Simulation summary

formula  space group  case  method  result  measured
SrCaNi2C2  Fmmm  -  BLYP  N(E) within ~0.4 eV of E_F 0.480 states/eV per atom; ω_max(Γ) of the simulation cell 760.3 cm⁻¹  -
Hf₃FeCo₂Pt₆  C2/m  -  r2SCAN+rVV10  N(E) within ~0.4 eV of E_F 0.459 states/eV per atom; spin polarization P close to the Fermi level -56.50 %; highest spin magnetic moment among all atomic sites 2.680 μ_B  -
Sc₄Ti₂MgZnN₂  I4/mmm  -  optB88-vdW  N(E) within ~0.4 eV of E_F 0.727 states/eV per atom  -
NiSn4  Fmmm  -  HSE12s  N(E) within ~0.4 eV of E_F 0.366 states/eV per atom  -
W₂Ti₂S₇Se  P3m1  biaxially strained by -1.5% in the (0001) plane  rVV10  N(E) within ~0.4 eV of E_F 0.300 states/eV per atom; E_strain 6.352 meV per atom; average in-plane stress (tensile positive) -3.519 GPa  -
CrSe (chromium(II) selenide)  P6₃/mmc  -  HSE  N(E) within ~0.4 eV of E_F 0.313 states/eV per atom; spin polarization P close to the Fermi level 99.96 %; highest spin magnetic moment among all atomic sites 3.927 μ_B  ordered moment 2.9 μB (powder, for Cr, in the basal plane, neutron diffraction)
Y₂Zn₂NiPtGe₄  C222  -  GGA-PBEsol  N(E) within ~0.4 eV of E_F 0.230 states/eV per atom; modulus of rigidity (Hill average) 53.02 GPa; polycrystalline Young's modulus (Hill) 138.2 GPa; ω_max(Γ) of the simulation cell 284.3 cm⁻¹; mixing energy relative to YZnNiGe₂ and YZnPtGe₂ in the I4̄m2 structure -4.886 meV per atom; ν (Hill average) 0.303  -
CoGe₂ (cobalt digermanide)  I4/mcm  -  r²SCAN  N(E) within ~0.4 eV of E_F 0.420 states/eV per atom  -
Ta₂NbV₃  R3̄m  -  HSE  N(E) within ~0.4 eV of E_F 0.779 states/eV per atom; modulus of rigidity (Hill average) 50.35 GPa; polycrystalline Young's modulus (Hill) 140.2 GPa; ω_max(Γ) of the simulation cell 362.1 cm⁻¹; mixing energy relative to TaV₂ and TaNb₂ in the Fd3̄m structure 15.36 meV per atom; ν (Hill average) 0.392  -
AgPt  P4/mmm  1:1 superlattice  r²SCAN  N(E) within ~0.4 eV of E_F 0.697 states/eV per atom; isotropically averaged Drude plasma energy 6.981 eV; bare in-plane plasma frequency ω_p,ab 7.829 eV; ω_p ∥ c 4.862 eV; ρ × λ (directional average) 8.875 10⁻¹⁶ Ω m²; in-plane ρ_0 × λ (⊥ c) 7.083 10⁻¹⁶ Ω m²  -
Ca₁₀CuAg  I4/mmm  biaxially strained by +2.4% in the (110) plane  GGA-PBEsol  N(E) within ~0.4 eV of E_F 1.060 states/eV per atom; E_strain 5.736 meV per atom; average in-plane stress (tensile positive) 1.042 GPa  -
SnIn₄Te₇  P3̄m1  same cell size and shape as SnSb₄Te₇  OFR2  N(E) within ~0.4 eV of E_F 0.346 states/eV per atom  -
Hf₄NbMoC₆  C2/m  -  r2SCAN+SOC  N(E) within ~0.4 eV of E_F 0.251 states/eV per atom  -
Hf₄GeC₃  Pm3̄m  -  DFT-LDA  N(E) within ~0.4 eV of E_F 0.165 states/eV per atom; modulus of rigidity (Hill average) 145.4 GPa; polycrystalline Young's modulus (Hill) 356.4 GPa; ω_max(Γ) of the simulation cell 457.8 cm⁻¹; mixing energy relative to HfC and HfGe in the Fm3̄m structure 400.2 meV per atom; ν (Hill average) 0.226  -
Pb₃Zn₂HgTe₆  C2/m  -  GGA-PBEsol  N(E) within ~0.4 eV of E_F 0.268 states/eV per atom; modulus of rigidity (Hill average) 16.34 GPa; polycrystalline Young's modulus (Hill) 44.10 GPa; ν (Hill average) 0.349; longitudinal sound speed in the polycrystalline material 2.908 km s⁻¹; transverse elastic wave velocity in the polycrystal 1.399 km s⁻¹  -
Nb₂CN  Amm2  -  DFT-LDA  N(E) within ~0.4 eV of E_F 0.399 states/eV per atom  -
Hf₂Ti₃MoN₆  P3̄m1  -  GGA-PBEsol  N(E) within ~0.4 eV of E_F 0.478 states/eV per atom; modulus of rigidity (Hill average) 165.2 GPa; polycrystalline Young's modulus (Hill) 417.6 GPa; elastic modulus C11 494.4 GPa; elastic modulus C12 160.2 GPa; elastic modulus C13 219.3 GPa  -
La₄BiSbO₄  Cmmm  -  HSE  N(E) within ~0.4 eV of E_F 0.141 states/eV per atom; modulus of rigidity (Hill average) 32.92 GPa; polycrystalline Young's modulus (Hill) 84.68 GPa; ω_max(Γ) of the simulation cell 536.9 cm⁻¹; mixing energy relative to La₂BiO₂ and La₂SbO₂ in the I4/mmm structure 0.530 meV per atom; ν (Hill average) 0.286  -
Rh  Fm-3m  -  r²SCAN  N(E) within ~0.4 eV of E_F 1.353 states/eV per atom; modulus of rigidity (Hill average) 162.4 GPa; polycrystalline Young's modulus (Hill) 409.2 GPa; elastic modulus C11 448.5 GPa; elastic modulus C12 201.1 GPa; elastic modulus C44 194.9 GPa  shear modulus 147 GPa (fcc, 298 K, annealed), Young's modulus 378.54 GPa, C11 412.6 GPa (single crystal, 300 K), C12 193.5 GPa (single crystal, 300 K), C44 184 GPa (fcc, 300 K)
W₃Te₄  P6₃/m  -  vdW-DF-cx  N(E) within ~0.4 eV of E_F 0.571 states/eV per atom  -
TiSn₃S₆Te₂  P3m1  -4.5% strain along [112̄0], no Poisson relaxation  r2SCAN+SOC  N(E) within ~0.4 eV of E_F 0.272 states/eV per atom  -
Pb2SiGeC2  P3m1  -  rev-vdW-DF2  N(E) within ~0.4 eV of E_F 0.259 states/eV per atom  -
CrAgSe4  P2/m  -  DFT-LDA  N(E) within ~0.4 eV of E_F 0.395 states/eV per atom; highest spin magnetic moment among all atomic sites 2.630 μ_B  -
Sr2Zn3NiSi4N2  C222  -  DFT-LDA  N(E) within ~0.4 eV of E_F 0.255 states/eV per atom  -